HSE06 gives ThSiO4 (I4_1/amd) a calculated energy band gap of 7.0 eV.
PBEsol gives CoNiB (Fmmm) an E_f of -0.3 eV atom⁻¹.
PBEsol gives the (010) surface of TiTaCoAl3 (Amm2) (7.5 Å film) an E_surf of 2.0 J m⁻².
SevenNet-l3i5 (machine-learned potential) predicts that a substitutional Zr impurity at the Hf site (ZrHf) in t-HfO2 (1 in 8) has a substitution energy of 0.6 eV.
PBE+D3(BJ) gives InGaSSe (P-3m1) an E_f of -0.6 eV atom⁻¹.
LDA gives a (010) film of Ti2SiGe (about 7 Å thick (on the ordered crystal's own axes), with Pt for the outermost Ge) a work function φ of 4.3 eV.
LDA predicts that the (100) surface of PbSn4Se5 (I4/mmm) (4.2 Å film) has an electron affinity of 3.9 eV.
revPBE gives CSi4 (C2/m) a density of states N(E) averaged over approximately E_F ± 0.4 eV of 0.089 states/eV per atom.
LDA gives the (11-20) surface of Ta2CN (P3m1) (8.1 Å film) a work function φ of 4.2 eV.
PBEsol predicts that a (11-20) slab of Mg2Zn2S3Se (P3m1) (7.9 Å film) has a calculated energy band gap of 2.7 eV.
r2SCAN+D3(BJ) gives a neutral In antisite on the Sc site (InSc) (site 1 of 2) in Sc2YInAl2N6 (P1) (36-atom cell, from the pure elements) (remark: doubtful: it includes the strain energy of another functional's geometry) a formation energy of 3.6 eV.
PBEsol gives a (001) slab of MoAlB MAB phase (7.7 Å film) a density of states N(E) averaged over approximately E_F ± 0.2 eV of 0.501 states/eV per atom.
PBE predicts that the (100) surface of InAlP2 (Pmn21) (4.0 Å film) (remark: doubtful: it includes the strain energy of another functional's geometry) has an E_surf of 0.6 J m⁻².
LDA gives Al3AsSb2 (Imm2) a cell parameter a of 4.223 Å, a unit cell dimension b of 12.66 Å and a c-axis length of 5.956 Å.
As measured, WSSe (P3m1) has an optical gap of 1.9 eV (film, 1 layer, 0 K, photoluminescence). HSE06@PBE predicts that an ultrathin sheet of 2H-WSSe (P6_3mc) (3 layers) has a calculated energy band gap of 0.9 eV.
LAK gives a substitutional Zr impurity at the Fe site (ZrFe) in a sheet of FeCl3 (1 in 8) a work function φ of 6.3 eV.
As measured, undoped CdGa2Se4 (defect chalcopyrite, I-4) has a band gap of 2.32 eV (direct, unpolarized optical absorption). LDA gives a substitutional Zn impurity at the Ga site (ZnGa) (site 1 of 2) in defect chalcopyrite CdGa2Se4 (1 in 10) a calculated maximum gap around the Fermi energy of 1.190 eV and a calculated ε(lowest unoccupied) − ε(highest occupied) of 0.000 eV.
PBEsol predicts that a (100) slab of CeAgSb2 (P4/nmm) (6.5 Å film) has a density of states N(E) averaged over approximately E_F ± 0.2 eV of 1.615 states/eV per atom and a largest on-site spin moment of 0.774 Bohr magnetons.
HSE06 gives a sheet of GeSb2Te4 (R3m) (2 layers) (remark: doubtful: the k-points may have missed a band edge, or a crossing of bands) a valence band maximum below the vacuum level of 5.5 eV.
PET-OMAD-S (machine-learned potential) predicts that Pt substituting for Ag in Ag (Fm-3m) (1 in 27) has a substitution energy of 0.0 eV.
MACE-MPA-0 (machine-learned potential) predicts that a substitutional Sb impurity at the Ge site (SbGe) in Si4C3Ge (Amm2) (1 in 4) has a substitution energy of 1.6 eV.
PBE+D3(BJ) predicts that an ultrathin sheet of 4H-SnS2 (4 layers) has a cleaving energy of 0.3 J m⁻².
PBE+D3(BJ) predicts that an ultrathin sheet of 6R-PbI2 (R-3m) (3 layers) has an electron effective mass of 0.26 mₑ.
PBEsol gives a (100) slab of TiNbGeSi3 (C2) (6.3 Å film) an average distance from each atom to its closest neighbor of 2.563 Å, a distance between the top and bottom atomic planes of the slab of 4.465 Å and a minimum interatomic distance of 2.512 Å.
PBE predicts that a (100) slab of Ti3MoN2 (Imm2) (6.3 Å film) has a density of states N(E) averaged over approximately E_F ± 0.2 eV of 0.791 states/eV per atom.
PBEsol gives Zr6C5N (P-31m) (remark: doubtful) an excess enthalpy over a mechanical mixture of P63/mmc ZrN and P63/mmc ZrC of 15.49 meV/atom.
PW91 predicts that a (101) slab of WNi (P4/mmm) (10.8 Å film) has an E_surf of 2.6 J m⁻².
MACE-MPA-0 (machine-learned potential) predicts that a substitutional N impurity at the O site (NO) in Cd2ZrO4 (I4_1/amd) (1 in 16) has a substitution energy of 4.2 eV.
LDA predicts that a neutral Ge vacancy (site 1 of 2) in Ge2SbGaTe5 (P3m1) (36-atom cell) (remark: doubtful) has a density of states N(E) averaged over approximately E_F ± 0.4 eV of 0.422 states/eV per atom.
PBE gives a (100) slab of LaNiAlSb (Pmn2_1) (6.3 Å film) a density of states N(E) averaged over approximately E_F ± 0.2 eV of 0.712 states/eV per atom.
r2SCAN predicts that Ti2VTa2C5 (R-3m) has a density of states N(E) averaged over approximately E_F ± 0.4 eV of 0.319 states/eV per atom.
LDA predicts that a substitutional Sb impurity at the Se site (SbSe) in PtSe (P4_2/mmc) (1 in 16) (remark: doubtful: it includes the strain energy of another functional's geometry) has a substitution energy of 1.0 eV.